Computed values

When B1 OSr is calculated with WC, the V/N is 16.9 Å^3/atom. In experiments on it, the volume is 17.18 Å³/atom (diffraction).
We ran HSE06 on Cl₅CuFr₂ in P4/mmm and found that its net magnetization is 0.14 μB per atom.
We ran PBEsol on AlBaCdPt₂ in I4̄m2 (constrained to the BaCdPt₂In lattice) (remark: doubtful: it relaxed to a cell whose proportions differ from the given one's by over 8%; without LO-TO splitting) and found that its highest optical phonon frequency at Γ is 193 cm^-1.
When Pb2As2STe4 in R3m is calculated with rVV10 (remark: without LO-TO splitting), the highest optical phonon frequency at Γ is 210 cm^-1.